First-principles data

When a neutral Ga-on-Sr antisite in triclinic SrAg3Ga2 [P-1] (24-atom simulation cell) is calculated with DFT-PBEsol, the average displacement of first-nearest-neighbor atoms away from the defect site is -0.018 Å and the max. displacement of host atoms is 0.320 Å.

When an orthorhombic BiAsS3(010) slab [Pnma] (t_film = 3.8 Å) is calculated with DFT-HSE06, the calculated band-gap energy is 2.96 eV.

When an orthorhombic Hf6Fe5Co(001) slab [Immm] (t_film = 13.2 Å) is calculated with DFT-r2SCAN, the DOS near EF (about ±0.2 eV) is 0.565 states/eV per atom and the DOS spin polarization near EF is -2.85 %.

When TlBr [P63/mmc] is calculated with evGW0@r2SCAN, the calculated largest gap near EF is 3.424 eV and the calculated occupied-unoccupied gap is 3.424 eV. Measurements on TlBr (Pm-3m) find a band gap of 2.68 eV.

We ran DFT-HSE06 on C substituting for N (site 1 of 5) in Ga3Al3N5P [Cm] (1 in 15) (remark: doubtful: it includes the strain energy of another functional's geometry) and found that its substitutional energy is 2.19 eV.

We ran DFT-r2SCAN on the (100) surface of VRh [Cmmm] (11.5 Å film) and found that its DOS near EF (about ±0.2 eV) is 1.083 states/eV per atom.

We ran DFT-PBEsol on a tetragonal Cs2CuBrCl6(100) slab [I4/mmm] (t_film = 15.0 Å) and found that its ionization energy is 6.63 eV.

We ran sX-LDA on Pb4SnS2Se3 [Cm] and found that its calculated minimum direct energy gap is 0.317 eV.

When K2Zn2ScInCl12 [C2] is calculated with WC (remark: doubtful), the hole conductivity effective mass (directional harmonic mean) is 5.424 m_e.

When the neutral La vacancy (14-fold site) in tetragonal La5Ag2Sn [I4/mcm] (32-atom simulation cell) is calculated with HSEsol, the DOS near EF (about ±0.4 eV) is 0.994 states/eV per atom.

We ran PBEsol+DMFT on an orthorhombic CoPTe(100) slab [Pmn21] (t_film = 5.4 Å) and found that its calculated band-gap energy is 0.00 eV.

We ran r2SCAN-L on the neutral La vacancy in tetragonal LaAgGa6 [P4/mmm] (32-atom simulation cell) and found that its DOS near EF (about ±0.4 eV) is 0.314 states/eV per atom.

When a trigonal Cd2ZnS2Te(11-20) slab [P3m1] (t_film = 8.3 Å) is calculated with DFT (LDA), the ionization energy is 5.54 eV.

When Li on the Pb site (site 2 of 2) in orthorhombic Pb3CdTe4 [Cmmm] (1 out of 12) is calculated with PET-OMat-S (machine-learned potential), the substitutional energy is -0.52 eV.

When a tetragonal WCo2Ni(100) slab [I-4m2] (t_film = 5.3 Å) is calculated with DFT-PBEsol, the work function φ is 4.82 eV.

When La on the Sc site in rock-salt scandium(III) nitride [Fm-3m] (1 out of 16) is calculated with DFT-HSE06, the substitutional energy is 3.78 eV.

We ran DFT (LDA) on a neutral Sb-on-As antisite (site 3 of 3) in orthorhombic Ga7As5Sb2 [Imm2] (28 atoms per supercell, pure elements as reference) (remark: doubtful: it includes the strain energy of another functional's geometry) and found that its E_f is 0.33 eV.

We ran DFT-r2SCAN on the (11-20) surface of CaCuZnAl [R3m] (6.4 Å film) and found that its calculated band-gap energy is 0.00 eV.

When Cu on the Cr site in tetragonal CrPt6In [P4/mmm] (1 out of 4) is calculated with MACE-MPA-0 (machine-learned potential), the substitutional energy is 0.52 eV.

When scheelite thulium orthovanadate is calculated with N12, the net magnetization is 0.33 Bohr magnetons per atom.

When Li on the Pd site (site 1 of 3) in tetragonal Mg2Pd8Zn [P4/mmm] (1 out of 32) is calculated with PET-OMAD-S (machine-learned potential), the substitutional energy is -0.37 eV.

We ran DFT-r2SCAN on tetragonal Ti4CoCu3 [I4mm] and found that its DOS near EF (about ±0.2 eV) is 0.787 states/eV per atom.

When tetragonal V2WNi [P4/mmm] is calculated with r2SCAN+rVV10, the cell volume per atom is 13.1 Å³ per atom.

When a neutral N vacancy (next to 3 Mg, 2 Ta and 1 Ti) in Mg4Ta3TiN8 [R-3m] (32-atom cell, from the pure elements) is calculated with DFT-HSE06 (remark: doubtful: it includes the strain energy of another functional's geometry), the E_f is 3.30 eV.